Within GGA-PBEsol, AsNb (space group I4$_{1}$md) is found to have a calculated density of 8.120 g/cm^3, a nearest-neighbor distance averaged over all atoms of 2.604 Å, an a-axis length of 3.442 Å, a unit-cell edge length c of 11.59 Å and an As-site bond length averaged over the 6 nearest neighbours of 2.608 Å. As measured, AsNb (I41md) has a density of 7.93 g/cm³ (tetragonal) and a = 3.449, c = 11.665 Å.
Within GGA-PBEsol, SnSi3O8 (space group P3) is found to have a calculated density of 2.607 g/cm^3, a nearest-neighbor distance averaged over all atoms of 1.651 Å, an a-axis length of 5.185 Å, a unit-cell edge length c of 9.054 Å and a Sn-site bond length averaged over the 4 nearest neighbours of 1.925 Å.
Within GGA-PBE, K$_{2}$NbO$_{6}$Ta (space group Fm$\bar{3}$m) is found to have a calculated density of 5.696 g/cm^3, a nearest-neighbor distance averaged over all atoms of 2.180 Å, an a-axis length of 8.054 Å and a K-site bond length averaged over the 3 nearest neighbours of 2.848 Å.
Within GGA-PBEsol, GaIn$_{3}$N$_{4}$ (space group P$\bar{4}$3m) (under biaxial strain of -0.75% in the (001) plane) is found to have a calculated density of 6.823 g/cm^3, a nearest-neighbor distance averaged over all atoms of 2.038 Å, a minimum first-shell coordination distance d$_{min}$ of N of 1.971 Å, a largest N–ligand distance in the first coordination shell of 2.150 Å and an ε$_{⊥}$ (normal to the (001) plane) of 0.959 %.
Within GGA-PBEsol, BiFeSe$_{3}$ (space group R3m) is found to have a calculated density of 7.154 g/cm^3, a nearest-neighbor distance averaged over all atoms of 2.453 Å, an a-axis length of 6.843 Å, a unit-cell edge length c of 8.617 Å and a Se-site bond length averaged over the 2 nearest neighbours of 2.453 Å.
Al$_{8}$As$_{5}$P$_{3}$ (space group P2) was studied in r²SCAN, where its calculated density equals 3.234 g/cm^3, its nearest-neighbor distance averaged over all atoms equals 2.405 Å, its a-axis length equals 7.919 Å, its length of lattice vector b equals 5.597 Å, its unit-cell edge length c equals 8.849 Å and its interaxial angle β in the conventional cell equals 116.6 degrees.
Within GGA-PBEsol, Al$_{2}$As$_{3}$In (space group P3m1) is found to have a calculated density of 4.429 g/cm^3, a nearest-neighbor distance averaged over all atoms of 2.482 Å, an a-axis length of 4.111 Å, a unit-cell edge length c of 10.08 Å and an In-site bond length averaged over the 4 nearest neighbours of 2.590 Å.
Within rev-vdW-DF2, SnTe (space group Cmcm) is found to have a calculated density of 6.423 g/cm^3, a nearest-neighbor distance averaged over all atoms of 2.944 Å, an a-axis length of 4.513 Å, a length of lattice vector b of 12.37 Å, a unit-cell edge length c of 4.563 Å and a Te-site bond length averaged over the 5 nearest neighbours of 3.157 Å. In the lab, SnTe (rock salt, Fm-3m) shows a density of 6.44 g/cm³ (300 K).